DFT results

We ran rVV10 on tetragonal MgMoO4 [I41/amd, #141] and found that its volume is 12.8 Å³/atom. Measurements on MgMoO4 (C2/m) find a volume of 13.23 Å³/atom (293 K, diffraction).

We ran MACE-MPA-0 (machine-learned potential) on zinc-blende CoN (under 6 GPa) and found that its volume is 9.1 Å³/atom.

We ran SCAN+rVV10 on orthorhombic HfRhPdCu [Pmmm, #47] and found that its volume is 14.4 Å³/atom.

We ran HSE06 on cubic MnNi7 [Fm-3m, #225] and found that its volume is 11.3 Å³/atom.

When orthorhombic Ga2AlBP4 [Amm2, #38] (-4.5% strain applied along the [010] axis) is calculated with GFN1-xTB (tight binding), the volume is 19.2 Å³/atom.

When K2Rb2SeTe [R3m] is calculated with LDA, the volume is 40.8 Å³/atom.

When triclinic Ga2Al2Te5Se [P1, #1] is calculated with PET-MAD-S 1.6+D3(BJ) (machine-learned potential), the volume is 30.5 Å³/atom.

When cubic NaRa2O6Cl [Fm-3m, #225] is calculated with r2SCAN+D3(BJ), the volume is 13.8 Å³/atom.

When trigonal Mg6IrPd2 [P-3m1, #164] is calculated with PBEsol, the volume is 17.0 Å³/atom.

When TiAu2 [I4/mmm] is calculated with MACE-MPA-0 (machine-learned potential), the volume is 17.2 Å³/atom. Experiment gives it a volume of 16.74 Å³/atom (diffraction).

We ran LDA on tetragonal Y3Ag2Ga [P4/mmm, #123] and found that its volume is 21.9 Å³/atom.

When monoclinic Rb2LuBiS4 [P2/m, #10] (under 4 GPa) is calculated with PBEsol, the volume is 24.8 Å³/atom.

We ran PBEsol on tetragonal HfNi6Sn [P4/mmm, #123] and found that its volume is 12.4 Å³/atom.

We ran PET-MAD-S 1.6 (machine-learned potential) on Ge4RuP4 [P1] (-1.5% biaxial strain in the (001) plane) and found that its volume is 17.9 Å³/atom.

When BaTlO6I [P312] is calculated with r2SCAN, the volume is 16.8 Å³/atom.

When SrCaTe6 [P-4] is calculated with PBEsol, the volume is 30.4 Å³/atom.